Relaxed structures from a DFT study of interstitial Cr in HfO2 (P42/nmc)

They can include metastable forms and reference structures, such as a clean host or a free molecule. Learned potentials proposed many of the starting structures, and made any amorphous part.

A periodic cell (CrHf20O40, charge -2), relaxed in r2SCAN with forces of up to 0.17 eV/Å left:
61
Lattice="3.5764 7.1528 -5.2019 3.5764 7.1528 5.2019 7.1528 -3.5764 -5.2019" pbc="T T T"
O 10.064 2.952 -7.969
O 8.163 4.52 -7.59
Hf 6.311 4.415 -6.639
Hf 9.932 4.532 -6.458
O 6.566 2.613 -5.77
O 9.772 2.704 -5.514
O 6.267 6.143 -5.524
O 9.801 6.376 -5.454
O 13.537 9.822 -5.466
O 4.678 4.226 -5.104
O 11.404 8.289 -5.138
O 8.059 0.822 -5.05
O 8.101 4.474 -5.005
O 4.711 7.963 -4.655
O 7.812 8.04 -4.731
Hf 7.985 2.642 -4.081
Hf 4.461 5.959 -4.054
Hf 11.629 6.594 -3.99
Hf 8.112 -0.864 -3.872
Hf 8.046 6.179 -3.922
Hf 4.218 2.713 -3.761
Hf 11.896 9.794 -3.816
Cr 6.28 8.073 -3.281
O 6.206 2.556 -3.116
O 9.88 10.04 -3.141
O 6.278 -0.845 -2.867
O 9.741 2.655 -2.908
O 6.201 6.034 -2.917
O 6.373 10.086 -2.922
O 2.45 2.392 -2.784
O 9.866 6.203 -2.82
O 8.065 0.905 -2.44
O 4.446 4.327 -2.39
O 7.985 4.385 -2.407
O 11.513 8.142 -2.411
O 8.064 11.768 -2.38
O 4.409 0.87 -2.236
O 7.991 8.001 -2.201
O 4.646 8.351 -2.095
Hf 6.291 0.928 -1.466
Hf 9.706 4.415 -1.371
Hf 2.634 4.521 -1.396
Hf 6.276 11.657 -1.407
Hf 6.221 4.511 -1.33
Hf 2.643 0.866 -1.209
Hf 9.782 7.913 -1.249
Hf 6.305 8.083 -0.893
O 5.862 2.695 -0.564
O 2.725 2.754 -0.34
O 9.848 6.128 -0.23
O 6.376 6.205 -0.222
O 6.157 9.975 -0.188
O 8.05 4.348 0.189
O 4.445 4.646 0.17
O 8.148 8.08 0.376
O 4.421 8.111 0.458
Hf 4.527 2.833 1.111
Hf 8.078 6.147 1.316
Hf 4.439 6.31 1.416
O 6.31 6.218 2.283
O 4.404 7.686 3.145

A periodic cell (CrHf20O40, charge -2, atomic moments summing to 1.7 μB), relaxed in r2SCAN:
61
Lattice="3.5764 7.1528 -5.2019 3.5764 7.1528 5.2019 7.1528 -3.5764 -5.2019" pbc="T T T"
O 9.57 2.635 -7.955
O 8.051 4.62 -7.588
Hf 6.316 4.33 -6.485
Hf 9.816 4.39 -6.472
O 6.544 6.207 -5.755
O 6.174 2.579 -5.467
O 9.936 2.649 -5.426
O 9.784 6.135 -5.405
O 13.246 9.823 -5.385
O 8.043 4.238 -5.011
O 4.494 4.481 -5.026
O 8.132 0.878 -4.775
O 8.208 7.987 -4.833
O 11.367 8.036 -4.692
Cr 6.265 7.625 -4.257
Hf 8.164 -1.061 -3.951
Hf 4.477 2.644 -3.982
Hf 8.119 6 -3.982
Hf 11.495 9.969 -4.015
Hf 4.683 -0.853 -3.807
Hf 4.216 6.103 -3.791
Hf 11.587 6.234 -3.808
Hf 7.922 9.758 -3.841
Hf 8.077 2.594 -3.725
O 6.207 5.917 -3.129
O 2.714 2.568 -2.98
O 6.201 2.908 -2.969
O 6.182 10.372 -2.859
O 9.937 2.722 -2.835
O 9.751 6.251 -2.76
O 9.886 9.83 -2.814
O 6.441 -0.835 -2.743
O 4.643 0.941 -2.355
O 4.3 4.452 -2.351
O 4.368 7.886 -2.366
O 8.21 11.787 -2.367
O 8.088 4.402 -2.325
O 8.041 8.228 -2.234
O 8.014 1.279 -2.052
O 11.61 7.741 -2.128
Hf 2.742 0.855 -1.577
Hf 6.181 4.466 -1.414
Hf 6.185 8.135 -1.385
Hf 6.402 11.708 -1.359
Hf 9.857 4.46 -1.286
Hf 9.793 7.969 -1.277
Hf 2.626 4.442 -1.183
Hf 6.3 0.824 -1.115
O 5.979 6.287 -0.574
O 2.693 2.597 -0.324
O 6.273 2.726 -0.303
O 6.2 9.925 -0.321
O 9.893 6.226 -0.159
O 0.784 0.712 0.236
O 4.447 4.4 0.249
O 7.95 4.617 0.229
O 8.004 7.98 0.26
O 4.428 8.091 0.254
Hf 4.536 6.223 1.16
O 6.337 6.51 2.027
O 4.43 8.125 2.859

A periodic cell (CrHf20O40, charge -1, atomic moments summing to 0.7 μB), relaxed in r2SCAN with forces of up to 0.46 eV/Å left:
61
Lattice="3.5764 7.1528 -5.2019 3.5764 7.1528 5.2019 7.1528 -3.5764 -5.2019" pbc="T T T"
O 10.023 2.866 -7.998
O 8.152 4.493 -7.605
Hf 6.315 4.412 -6.608
Hf 9.921 4.528 -6.488
O 6.535 2.609 -5.729
O 9.783 2.732 -5.497
O 6.251 6.162 -5.532
O 9.803 6.347 -5.461
O 13.518 9.803 -5.462
O 4.654 4.262 -5.073
O 11.401 8.253 -5.087
O 8.09 0.842 -5.029
O 8.063 4.475 -5.019
O 4.702 8 -4.686
O 7.823 8.034 -4.741
Hf 7.994 2.666 -4.056
Hf 4.501 6.03 -4.061
Hf 11.6 6.535 -3.988
Hf 8.093 -0.851 -3.877
Hf 8.039 6.178 -3.927
Hf 4.278 2.683 -3.768
Hf 11.829 9.819 -3.819
Cr 6.277 8.05 -3.29
O 6.222 2.581 -3.077
O 9.866 9.984 -3.092
O 6.271 -0.858 -2.868
O 9.76 2.642 -2.909
O 6.211 6.033 -2.906
O 6.355 10.058 -2.919
O 2.489 2.439 -2.82
O 9.858 6.215 -2.833
O 8.055 0.899 -2.418
O 4.403 4.336 -2.403
O 8.001 4.385 -2.406
O 11.582 8.118 -2.407
O 8.081 11.749 -2.391
O 4.425 0.896 -2.249
O 7.987 8.003 -2.205
O 4.626 8.282 -2.126
Hf 6.289 0.93 -1.433
Hf 9.721 4.407 -1.359
Hf 6.291 11.659 -1.432
Hf 2.65 4.534 -1.31
Hf 6.203 4.508 -1.347
Hf 9.798 7.933 -1.287
Hf 2.652 0.878 -1.233
Hf 6.296 8.1 -0.92
O 5.893 2.702 -0.528
O 2.74 2.747 -0.338
O 6.337 6.216 -0.227
O 9.858 6.151 -0.247
O 6.171 9.995 -0.186
O 8.035 4.367 0.187
O 4.424 4.634 0.171
O 4.438 8.116 0.442
O 8.146 8.069 0.361
Hf 4.516 2.815 1.124
Hf 8.073 6.16 1.3
Hf 4.463 6.314 1.406
O 6.32 6.234 2.29
O 4.411 7.725 3.114

A periodic cell (CrHf20O40, charge -1, atomic moments summing to 2.5 μB), relaxed in r2SCAN with forces of up to 0.27 eV/Å left:
61
Lattice="3.5764 7.1528 -5.2019 3.5764 7.1528 5.2019 7.1528 -3.5764 -5.2019" pbc="T T T"
O 9.928 2.867 -7.988
O 8.076 4.501 -7.551
Hf 6.313 4.428 -6.518
Hf 9.912 4.506 -6.535
O 6.403 2.621 -5.578
O 9.876 2.748 -5.47
O 6.235 6.199 -5.533
O 9.779 6.275 -5.464
O 13.452 9.811 -5.458
O 4.576 4.34 -5.084
O 8.142 0.906 -4.961
O 8.048 4.435 -4.964
O 11.385 8.153 -4.99
O 7.904 8.007 -4.856
Hf 4.413 6.053 -3.986
Hf 8.094 9.922 -4.003
Hf 8.06 -0.821 -3.886
Hf 8.017 2.665 -3.941
Hf 8.1 6.151 -3.909
Hf 11.655 6.445 -3.938
Hf 4.351 2.704 -3.838
Hf 11.773 9.794 -3.842
Cr 6.238 7.986 -3.606
O 6.235 2.752 -2.97
O 6.268 -0.924 -2.864
O 2.597 2.435 -2.86
O 9.81 2.556 -2.904
O 6.237 5.948 -2.941
O 9.86 9.776 -2.949
O 6.311 10.146 -2.906
O 9.87 6.302 -2.846
O 4.377 4.378 -2.386
O 8.156 11.698 -2.403
O 4.495 0.877 -2.313
O 7.99 0.929 -2.349
O 8.12 4.419 -2.331
O 7.937 8.035 -2.316
O 11.658 8.063 -2.341
O 4.618 8.185 -2.258
Hf 6.239 4.474 -1.376
Hf 9.786 8.043 -1.389
Hf 6.334 11.648 -1.432
Hf 2.678 0.864 -1.329
Hf 6.264 0.898 -1.313
Hf 2.677 4.524 -1.232
Hf 9.823 4.475 -1.238
Hf 6.268 8.085 -1.039
O 6.011 2.702 -0.403
O 2.71 2.698 -0.326
O 6.288 6.225 -0.276
O 9.848 6.276 -0.261
O 6.185 9.947 -0.232
O 4.428 4.558 0.205
O 8.047 4.421 0.267
O 8.06 8.077 0.296
O 0.958 0.875 0.384
O 4.479 8.109 0.351
Hf 8.062 6.228 1.309
Hf 4.456 6.3 1.336
O 6.296 6.33 2.274
O 4.396 7.852 2.98

A periodic cell (CrHf20O40, charge -1, net moment 1 μB), relaxed in HSE06 with forces of up to 0.12 eV/Å left:
61
Lattice="3.5764 7.1528 -5.2019 3.5764 7.1528 5.2019 7.1528 -3.5764 -5.2019" pbc="T T T"
O 10.026 2.857 -7.98
O 8.152 4.488 -7.616
Hf 6.314 4.409 -6.607
Hf 9.926 4.526 -6.488
O 6.522 2.61 -5.705
O 9.789 2.732 -5.472
O 6.252 6.157 -5.522
O 13.516 9.805 -5.452
O 9.807 6.344 -5.447
O 4.638 4.266 -5.083
O 11.414 8.249 -5.098
O 8.083 0.844 -5.039
O 8.068 4.478 -5.032
O 7.836 8.03 -4.761
O 4.678 8.002 -4.705
Hf 7.994 2.668 -4.053
Hf 4.5 6.032 -4.062
Hf 11.604 6.537 -3.987
Hf 8.085 -0.851 -3.88
Hf 8.046 6.178 -3.929
Hf 4.28 2.683 -3.766
Hf 11.836 9.817 -3.821
Cr 6.272 8.048 -3.326
O 6.221 2.597 -3.052
O 9.868 9.964 -3.073
O 6.267 -0.859 -2.852
O 9.759 2.641 -2.888
O 6.212 6.03 -2.909
O 6.349 10.057 -2.919
O 2.493 2.45 -2.81
O 9.863 6.214 -2.82
O 8.051 0.901 -2.43
O 4.4 4.341 -2.408
O 8.011 4.392 -2.416
O 11.584 8.119 -2.408
O 8.082 11.742 -2.403
O 4.425 0.899 -2.267
O 7.978 7.994 -2.223
O 4.63 8.291 -2.145
Hf 6.289 0.927 -1.433
Hf 9.725 4.417 -1.356
Hf 6.291 11.654 -1.438
Hf 2.654 4.536 -1.293
Hf 6.211 4.504 -1.349
Hf 9.79 7.938 -1.291
Hf 2.653 0.878 -1.227
Hf 6.293 8.093 -0.933
O 5.9 2.7 -0.514
O 2.734 2.75 -0.324
O 6.339 6.218 -0.216
O 9.845 6.162 -0.235
O 6.176 9.981 -0.179
O 8.031 4.367 0.176
O 4.43 4.63 0.162
O 8.138 8.074 0.347
O 4.445 8.115 0.426
Hf 4.518 2.809 1.129
Hf 8.074 6.162 1.303
Hf 4.463 6.312 1.412
O 6.322 6.24 2.306
O 4.412 7.731 3.1

A periodic cell (CrHf20O40, charge -2), relaxed in HSE06 with forces of up to 0.19 eV/Å left:
61
Lattice="3.5764 7.1528 -5.2019 3.5764 7.1528 5.2019 7.1528 -3.5764 -5.2019" pbc="T T T"
O 10.065 2.941 -7.949
O 8.17 4.514 -7.604
Hf 6.312 4.41 -6.641
Hf 9.937 4.534 -6.451
O 6.56 2.614 -5.755
O 9.781 2.7 -5.493
O 6.27 6.134 -5.51
O 13.537 9.828 -5.459
O 9.808 6.379 -5.436
O 11.42 8.285 -5.152
O 8.056 0.819 -5.062
O 4.665 4.232 -5.115
O 8.106 4.476 -5.019
O 4.692 7.967 -4.668
O 7.823 8.036 -4.745
Hf 7.985 2.64 -4.081
Hf 4.461 5.96 -4.05
Hf 11.635 6.599 -3.988
Hf 8.109 -0.866 -3.875
Hf 8.045 6.18 -3.923
Hf 4.211 2.719 -3.759
Hf 11.903 9.791 -3.819
Cr 6.277 8.07 -3.306
O 6.204 2.563 -3.102
O 9.881 10.034 -3.131
O 6.276 -0.845 -2.853
O 9.74 2.651 -2.891
O 6.204 6.037 -2.907
O 6.368 10.08 -2.917
O 2.45 2.403 -2.768
O 9.87 6.2 -2.807
O 8.06 0.906 -2.454
O 4.454 4.331 -2.387
O 7.993 4.391 -2.419
O 11.505 8.146 -2.413
O 8.063 11.763 -2.389
O 4.404 0.872 -2.255
O 7.986 7.997 -2.216
O 4.646 8.354 -2.112
Hf 6.287 0.93 -1.472
Hf 9.71 4.42 -1.372
Hf 2.634 4.518 -1.398
Hf 6.273 11.656 -1.41
Hf 6.229 4.509 -1.323
Hf 2.642 0.862 -1.197
Hf 9.775 7.915 -1.249
Hf 6.301 8.08 -0.915
O 5.866 2.691 -0.555
O 2.724 2.756 -0.33
O 9.835 6.136 -0.215
O 6.375 6.211 -0.207
O 6.162 9.961 -0.188
O 8.041 4.349 0.177
O 4.451 4.642 0.162
O 4.431 8.111 0.443
O 8.143 8.088 0.362
Hf 4.524 2.827 1.113
Hf 8.076 6.154 1.32
Hf 4.438 6.308 1.42
O 6.31 6.221 2.299
O 4.406 7.688 3.136

A periodic cell (CrHf20O40, charge -1, net moment 1 μB), relaxed in DD-RSH-CAM with forces of up to 0.14 eV/Å left:
61
Lattice="3.5764 7.1528 -5.2019 3.5764 7.1528 5.2019 7.1528 -3.5764 -5.2019" pbc="T T T"
O 10.018 2.858 -7.985
O 8.147 4.49 -7.613
Hf 6.312 4.413 -6.603
Hf 9.922 4.523 -6.491
O 6.522 2.612 -5.704
O 9.786 2.73 -5.477
O 6.252 6.161 -5.525
O 9.808 6.338 -5.453
O 13.513 9.805 -5.457
O 4.638 4.274 -5.075
O 11.41 8.24 -5.089
O 8.083 0.844 -5.03
O 8.068 4.478 -5.023
O 7.837 8.029 -4.76
O 4.678 8.006 -4.707
Hf 7.997 2.668 -4.05
Hf 4.495 6.038 -4.062
Hf 11.609 6.527 -3.985
Hf 8.083 -0.852 -3.875
Hf 8.048 6.179 -3.93
Hf 4.288 2.685 -3.766
Hf 11.827 9.815 -3.823
Cr 6.272 8.05 -3.326
O 6.225 2.596 -3.05
O 9.864 9.968 -3.073
O 6.266 -0.857 -2.858
O 9.761 2.641 -2.889
O 6.212 6.02 -2.926
O 6.348 10.067 -2.932
O 2.502 2.449 -2.815
O 9.861 6.216 -2.826
O 8.05 0.898 -2.424
O 4.401 4.343 -2.404
O 8.014 4.397 -2.409
O 11.584 8.116 -2.404
O 8.082 11.743 -2.398
O 4.428 0.9 -2.262
O 7.981 7.991 -2.216
O 4.625 8.296 -2.141
Hf 6.289 0.926 -1.428
Hf 9.728 4.417 -1.355
Hf 6.212 4.505 -1.352
Hf 6.29 11.651 -1.439
Hf 2.654 4.534 -1.292
Hf 9.791 7.94 -1.289
Hf 2.655 0.88 -1.228
Hf 6.291 8.091 -0.938
O 5.903 2.702 -0.514
O 2.734 2.749 -0.327
O 6.341 6.216 -0.223
O 9.843 6.165 -0.241
O 6.179 9.976 -0.186
O 8.037 4.37 0.182
O 4.431 4.627 0.168
O 4.448 8.108 0.424
O 8.13 8.074 0.35
Hf 4.518 2.808 1.126
Hf 8.073 6.163 1.303
Hf 4.464 6.309 1.416
O 6.322 6.238 2.302
O 4.413 7.733 3.099

A periodic cell (CrHf20O40, charge -2), relaxed in DD-RSH-CAM with forces of up to 0.20 eV/Å left:
61
Lattice="3.5764 7.1528 -5.2019 3.5764 7.1528 5.2019 7.1528 -3.5764 -5.2019" pbc="T T T"
O 10.055 2.942 -7.955
O 8.165 4.517 -7.602
Hf 6.31 4.414 -6.637
Hf 9.934 4.529 -6.455
O 6.56 2.617 -5.753
O 9.778 2.698 -5.496
O 6.271 6.139 -5.514
O 13.532 9.827 -5.465
O 9.809 6.372 -5.442
O 8.053 0.819 -5.052
O 4.667 4.242 -5.108
O 11.415 8.274 -5.144
O 8.107 4.476 -5.011
O 4.693 7.974 -4.672
O 7.824 8.035 -4.744
Hf 7.987 2.64 -4.079
Hf 4.457 5.969 -4.049
Hf 11.641 6.588 -3.986
Hf 8.108 -0.868 -3.869
Hf 8.045 6.181 -3.925
Hf 4.221 2.722 -3.76
Hf 11.893 9.788 -3.823
Cr 6.277 8.071 -3.306
O 6.208 2.562 -3.099
O 9.875 10.037 -3.129
O 6.275 -0.842 -2.858
O 9.741 2.651 -2.892
O 6.205 6.027 -2.921
O 6.366 10.089 -2.928
O 2.461 2.402 -2.772
O 9.866 6.202 -2.812
O 8.059 0.903 -2.447
O 4.454 4.334 -2.384
O 7.996 4.395 -2.412
O 11.505 8.14 -2.409
O 8.063 11.764 -2.385
O 4.407 0.873 -2.25
O 7.988 7.994 -2.21
O 4.641 8.357 -2.11
Hf 6.287 0.929 -1.467
Hf 9.713 4.421 -1.371
Hf 2.634 4.516 -1.394
Hf 6.273 11.652 -1.412
Hf 6.229 4.512 -1.327
Hf 2.644 0.864 -1.198
Hf 9.775 7.919 -1.247
Hf 6.299 8.077 -0.921
O 5.87 2.693 -0.554
O 2.724 2.757 -0.331
O 9.833 6.14 -0.221
O 6.377 6.211 -0.214
O 6.166 9.956 -0.193
O 8.048 4.351 0.182
O 4.455 4.639 0.168
O 4.434 8.104 0.441
O 8.135 8.087 0.364
Hf 4.523 2.825 1.11
Hf 8.074 6.156 1.319
Hf 4.44 6.306 1.424
O 6.31 6.219 2.295
O 4.407 7.691 3.134
